First-principles data

Crystal, Symmetry, System, Method, Remark, Result, observed
Li3PtGe2, #141, -, GGA-PBEsol, -, energy of formation -0.57 eV per atom, -
Pd5Zn2In2, #123, (3 0 1) facet, r²SCAN, -, work function 4.65 eV, -
ZnAs2Cl2, #164, (0001) facet, r2SCAN+rVV10, -, surface energy 0.12 J/m², -
NaLaPt2O6, #146, -, "HSE06 with independent particles, at long wavelengths", -, long-wave birefringence by independent particles on HSE06's bands 0.133; long-wave refractive index by independent particles on HSE06's bands 2.21, -
Nd4NiMn3O12, #2, -, r2SCAN+U, -, free path beyond which half of the heat is carried at 300 K by the Boltzmann equation in r2SCAN+U 51.1 nm; share of the heat-carrying phonons' scattering that is by four-phonon collisions at 300 K by the Boltzmann equation in r2SCAN+U 3.3 %, -
rock-salt ZnO, Fm-3m, -, r²SCAN, -, net moment 0.00 μB per atom, "ZnO (P63mc): saturation moment per atom 0.0045 μB (298 K, defect-induced, 480 nm sputtered oxygen-tuned film; thicker films diamagnetic, SQUID magnetometry)"
Lu7SbSe7, #216, -, r²SCAN, -, density 8.63 g/cm³; energy above competing phases 16 meV/atom; cohesive energy 5.20 eV/atom; states at Fermi level 0.35 per eV per atom, -
Ba10Au5Al, #42, -, r²SCAN, -, ratio of the second-greatest to the greatest of the three principal plasma energies 0.99; share of sunlight that a flat surface absorbs 41 %; transmittance of daylight through a film 200 nm thick 0.00 %; plasmonic quality −ε1/ε2 at 555 nm 0.73; reflectance at 555 nm 56 %; contrast of the reflectance between polarisations at 555 nm 3 points, -
silver niobate, #161, -, HSE06, -, theoretical band gap 3.37 eV, "AgNbO3 (Pbcm): band gap 2.8 eV (polycrystal, UV-vis absorption)"
TlPb2, #164, -, GGA-PBEsol, -, volume 29.6 Å³ per atom, -
ScS, P-6m2, (10-10) surface, r²SCAN, -, surface energy 0.88 J/m², -
OsBeGe, #107, (1 0 1) facet, r²SCAN, may be polar, surface energy 2.33 J/m², -
delafossite copper scandium oxide, #166, -, r2SCAN+U+rVV10, -, shear modulus 46 GPa; Young's modulus 126 GPa, -
corundum-type rhodium(III) oxide, -, -, r²SCAN, -, energy of formation -0.90 eV per atom, Rh2O3 (phase not stated): formation enthalpy -383 kJ/mol (298 K)
PbBiMnO4, #4, -, r2SCAN+U, -, theoretical least direct gap 0.73 eV; theoretical band gap with spin-orbit coupling 0.71 eV, -
yttrium titanium tantalate, #33, -, r²SCAN, -, net moment 0.00 μB per atom, -
Au5Sb2, R-3m, -, "r2SCAN, from the Fermi surface", -, mean plasma frequency in r2SCAN 6.93 eV, -
ZrTeSe, P3m1, -, r2SCAN+D4, -, net moment 0.00 μB per atom, -
Th4TiGe4MoN14, #8, (2 0 1) facet, r²SCAN, -, surface energy 1.47 J/m², -
CuZnAuI4, I-4, -, r2SCAN+rVV10, -, energy of formation -0.29 eV per atom, -
SrOs4B4, #86, -, r²SCAN, -, energy of formation -0.28 eV per atom, -
LaSbSiO6, #163, -, "r2SCAN, quasi-harmonic to first order", -, mean linear thermal expansion at 300 K by r2SCAN 3.7 10⁻⁶/K; mean linear thermal expansion from 300 to 1000 K by r2SCAN 5.0 10⁻⁶/K; mean Grüneisen parameter at 300 K by r2SCAN 0.77; thermal pressure coefficient at 300 K by r2SCAN 1.77 MPa/K, -
Be2SnGeP4, #82, -, ensemble Monte Carlo (on r2SCAN's valleys corrected by HSE06), with couplings borrowed from higher states, fall of the electrons' velocity between the field of its maximum and twice that field 9 %; maximum drift velocity of electrons 1.06 10⁷ cm/s; field at which electrons reach 90% of their maximum velocity 48 kV/cm; electron mobility along the field by Monte Carlo 490 cm²/(V s); mean energy of electrons at 100 kV/cm 0.169 eV; mean velocity of electrons over their first 50 nm at 100 kV/cm 1.17 10⁷ cm/s, -
Ba6HfO8, #225, -, r²SCAN, -, density 6.03 g/cm³; energy above competing phases 67 meV/atom; cohesive energy 5.76 eV/atom, -